Simulation summary

compound & symmetry & theory & remark & net moment [μB per atom] & experimental value \\
\hline
Ag$_2$O$_6$Sc$_2$Zr & C2/m, no. 12 & r2SCAN & - & 0.00 & - \\
Cu5InSi2Se8 & C2 & r2SCANh & - & 0.00 & - \\
B$_3$Ba$_4$LiN$_6$ & Im$\bar{3}$m, no. 229 & r2SCAN+rVV10 & - & 0.00 & - \\
AlBa$_2$F$_6$H & Pnma, no. 62 & r2SCAN+rVV10 & - & 0.00 & - \\
CdCsHfPSe$_2$ & Cmcm, no. 63 & r2SCAN+rVV10 & - & 0.00 & - \\
FeSi-type GaPt & - & PBEsol & - & 0.00 & - \\
GaInMg$_3$O$_6$ & R3m, no. 160 & r2SCAN & - & 0.00 & - \\
IrO$_4$V & I4$_1$md, no. 109 & HSE06 & - & 0.33 & - \\
OZn$_2$Zr$_4$ & C2/m, no. 12 & r2SCAN & - & 0.00 & - \\
Fe$_6$Ge$_6$Nb & Immm, no. 71 & r2SCAN & - & 0.00 & - \\
C$_9$Pr$_2$Si$_2$ & P6/mmm, no. 191 & r2SCAN+rVV10 & 4f moments left out & 0.00 & - \\
polar corundum gallium ferrite & - & r2SCAN+U+rVV10 & - & 0.00 & FeGaO3 (orthorhombic Pc2_1n, Pna21): saturation moment per atom = 0.09 μB (ceramic, 5 K, vibrating sample magnetometry) \\
Zr4CN3 & R-3m & r2SCAN & - & 0.00 & - \\
BBeIr$_2$Sr & Fdd2, no. 43 & PBEsol & - & 0.00 & - \\
O$_3$Rb$_2$SbTl & P2$_1$3, no. 198 & r2SCAN & - & 0.00 & - \\
F$_{32}$Ge$_6$MoPbTi$_4$ & Pm, no. 6 & r2SCAN+U+rVV10 & the magnetic order is undecided & 0.09 & - \\